Calculated properties

At the r2SCAN+rVV10 level, AgCd2AlTe4 (I-42m) shows a formation energy of -0.5 eV per atom.
At the derived from AMSET without the carriers' screening of phonons (r2SCAN's bands fitted to HSE06's, with spin-orbit coupling), and from the phonons' Boltzmann equation (r2SCAN) level, Zn₂InPN₄ (Pmn2₁, orthorhombic) shows a peak figure of merit with electrons at 900 K for the lattice scaled from 300 K of 0.0387.
As measured, CuGaS2 (I-42d) has a thermal conductivity of 9.3 W/(m K) (295 K). At the Boltzmann equation in r2SCAN level, chalcopyrite copper gallium disulfide shows a share of the lattice thermal conductivity that is tunnelling between modes at 300 K by the Boltzmann equation in r2SCAN of 1.52 %, a ratio of the best direction's lattice thermal conductivity to the worst's at 300 K by the Boltzmann equation in r2SCAN of 1.14, a lattice thermal conductivity in its worst direction at 300 K by the Boltzmann equation in r2SCAN of 10.58 W/(m K), a mean width of the phonons, as a share of their frequency, at 300 K by the Boltzmann equation in r2SCAN of 2.77 % and a mean lattice thermal conductivity in r2SCAN at 300 K of 11.1 W/(m K).
According to Boltzmann equation in r2SCAN, MgAl₂GeN₄ (I4̄2m, tetragonal) has a share of the lattice thermal conductivity that is tunnelling between modes at 300 K by the Boltzmann equation in r2SCAN of 0.18 %, a ratio of the best direction's lattice thermal conductivity to the worst's at 300 K by the Boltzmann equation in r2SCAN of 1.04, a lattice thermal conductivity in its worst direction at 300 K by the Boltzmann equation in r2SCAN of 90.02 W/(m K), a mean width of the phonons, as a share of their frequency, at 300 K by the Boltzmann equation in r2SCAN of 0.25 % and a mean lattice thermal conductivity at 300 K by the Boltzmann equation in r2SCAN of 92.40 W/(m K).
According to r2SCAN, Ba₂YInSe₅ (Cmc2₁, orthorhombic) has a formation energy of -1.9 eV per atom.
At the r2SCAN level, KSc₃Se₄ (P6₃/mmc, hexagonal) shows a magnetic moment of 0.0 μB per atom.
At the r2SCAN+rVV10 level, Mg4Se3S (Pmm2) shows a density of 3.03 g/cm³, an energy above competing phases of 36 meV/atom and a cohesive energy of 3.80 eV/atom.
At the r2SCAN+U level, Mg2Ru3O8 (C2/m) shows a bulk modulus of 134 GPa.
At the r2SCAN level, γ-lead tetragermanate shows a lattice thermal conductivity along a at 300 K by the Boltzmann equation in r2SCAN of 3.24 W/(m K), a lattice thermal conductivity along b at 300 K by the Boltzmann equation in r2SCAN of 2.44 W/(m K), a lattice thermal conductivity along c at 300 K by the Boltzmann equation in r2SCAN of 4.89 W/(m K), a free path beyond which half of the heat is carried at 300 K by the Boltzmann equation in r2SCAN of 8.6 nm, a mean lattice thermal conductivity with one isotope of each element at 300 K by the Boltzmann equation in r2SCAN of 3.45 W/(m K) and a share of the heat-carrying phonons' scattering that is by four-phonon collisions at 300 K by the Boltzmann equation in r2SCAN of 7.0 %.
According to r2SCAN+rVV10, Y₂Ti₃O₉ (Pna2₁, orthorhombic) has a magnetic moment of 0.0 μB per atom.
According to r2SCAN, for the best-conducting or the mean polarisation, Sc₁₁Ru₄ (Fm3̄m, cubic) (remark: above a zero of ε1 at 1.02 eV that is too damped to count) has an energy of the lowest plasmon for the best-conducting or the mean polarisation of 10.10 eV.
At the r2SCAN+rVV10 level, the K₃SbSe₃(110) surface (P2₁3, cubic) shows a surface energy of 0.3 J/m².
According to r2SCAN+rVV10, the (110) surface of N₂O (dinitrogen monoxide) (Pnma, orthorhombic) has a surface energy of 0.1 J/m².
At the r2SCAN+DMFT at 600 K with a fixed double counting, paramagnetic, with an assumed rate for phonons level, HoTiFe₈Co₃ (Imm2, orthorhombic) shows a resistivity at 600 K by DMFT of 92 μΩ cm.
At the r2SCAN level, the ScAsO₃(101̄1) surface (R3m, rhombohedral) shows a surface energy of 0.7 J/m².
At the r2SCAN level, the NbCuSi₂(112) surface (P4/nmm, tetragonal) shows a surface energy of 2.0 J/m².
At the Eliashberg theory (on r2SCAN's linear response, with PBEsol's spin-orbit correction) level, Y₂Ir₂Si (C2/c, monoclinic) shows a coherence length without defects in r2SCAN, with any correction for spin-orbit coupling of 89 nm, a product of λ and the phonons' mean square energy in r2SCAN, with any correction for spin-orbit coupling of 157 meV² and a logarithmic mean energy of the phonons that couple in r2SCAN, with any correction for spin-orbit coupling of 12.1 meV.
At the Eliashberg theory (on r2SCAN's linear response, with PBEsol's spin-orbit correction) level, Sc4GeTe3 (Pm-3m) (spin-orbit: if heavy) shows a coherence length without defects in r2SCAN, with any correction for spin-orbit coupling of 5274 nm and a product of λ and the phonons' mean square energy in r2SCAN, with any correction for spin-orbit coupling of 114 meV².
According to r2SCAN, HoGeSi (Cmcm, orthorhombic) has a width of the hyperbolic range of photon energy of 0.00 eV, a chroma C* of 3, a lightness L* of 75.8, a redness a* of 3, a yellowness b* of 1 and a least plasma energy over polarisations of 2.99 eV.
Experiment gives HfSi2 (Cmcm) a plasma energy of 1.5 eV (Drude parameters from optical data collated by Nava et al.). At the r2SCAN+rVV10, from the Fermi surface level, C49 hafnium disilicide (Cmcm, orthorhombic) shows a mean plasma frequency of 3.90 eV.
In experiments on Ba2MgWO6 (Fm-3m), the highest zone-centre phonon is 813 cm⁻¹ (powder, Raman). At the r2SCAN, harmonic level, cubic double perovskite barium magnesium tungstate shows a lowest optical phonon at Γ (negative if imaginary) by r2SCAN of 122 cm⁻¹, a highest phonon at Γ without the LO shift by r2SCAN of 811 cm⁻¹, a lowest phonon among the waves that double the cell (negative if imaginary) by r2SCAN of 80 cm⁻¹, a most imaginary phonon (negative, or 0 if there is none) by r2SCAN of 0 cm⁻¹, a top of the phonon spectrum by r2SCAN of 811 cm⁻¹ and a mean phonon frequency by r2SCAN of 323 cm⁻¹.
At the r2SCAN+rVV10 level, Mg3SeS2 (P-3m1) shows a volume of 18 Å³ per atom.
According to G0W0 from r2SCAN, LaCO (C2/m, monoclinic) has a calculated band gap by G0W0 of 5.12 eV.
According to r2SCANh, Li₃La₅Ti₆Nb₂O₂₆ (P2, monoclinic) has an electronic permittivity of 4.72, a lowest optical vibration at Γ of -33 cm⁻¹ and a highest vibration at Γ, with the longitudinal shift of 936 cm⁻¹.
At the Meep, on r2SCAN level, HoFe₂Al (R3̄m, rhombohedral) (gap: HSE06, wavelength: 365, period: 100, width: 30, height: 150) shows a wire-grid extinction ratio at 365 nm of 23.2 dB and a wire-grid transmittance at 365 nm of 65 %.
At the Meep, on r2SCAN level, La₆HfO₁₂ (R3̄, rhombohedral) shows a wire-grid extinction ratio at 365 nm of 0.0 dB and a wire-grid transmittance at 365 nm of 96 %.
At the r2SCAN level, CaSc₂O₄ (calcium scandium oxide) (Pnma, orthorhombic) shows a lattice thermal conductivity along a at 300 K by the Boltzmann equation in r2SCAN of 4.87 W/(m K), a lattice thermal conductivity along b at 300 K by the Boltzmann equation in r2SCAN of 11.41 W/(m K), a lattice thermal conductivity along c at 300 K by the Boltzmann equation in r2SCAN of 4.74 W/(m K), a free path beyond which half of the heat is carried at 300 K by the Boltzmann equation in r2SCAN of 19.4 nm, a mean lattice thermal conductivity with one isotope of each element at 300 K by the Boltzmann equation in r2SCAN of 7.04 W/(m K) and a share of the heat-carrying phonons' scattering that is by four-phonon collisions at 300 K by the Boltzmann equation in r2SCAN of 9.3 %.
When ZnGa2GeN4 (alloy, P63mc) is measured, the band gap is 3.02 eV. According to HSE06, ZnGa₂GeN₄ (Pmn2₁, orthorhombic) has a calculated least direct gap of 3.27 eV.
At the Meep, on r2SCAN+U with the gap of HSE06 level, Mg₄V₂O₉ (P3̄c1, trigonal) shows a wire grid's extinction ratio at 365 nm of 0.6 dB and a wire grid's transmittance at 365 nm of 96 %.
According to r2SCAN, the FeB-type titanium monosilicide(110) surface has a work function of 4.1 eV.
According to strained cells' levels (r2SCAN, without spin-orbit coupling), Ag₂InGaS₄ (I4̄, tetragonal) has an electrons' deformation potential of 4.8 eV.
At the r2SCAN level, the TmPd₂Si(101) surface (Pnma, orthorhombic) shows a surface energy of 1.5 J/m².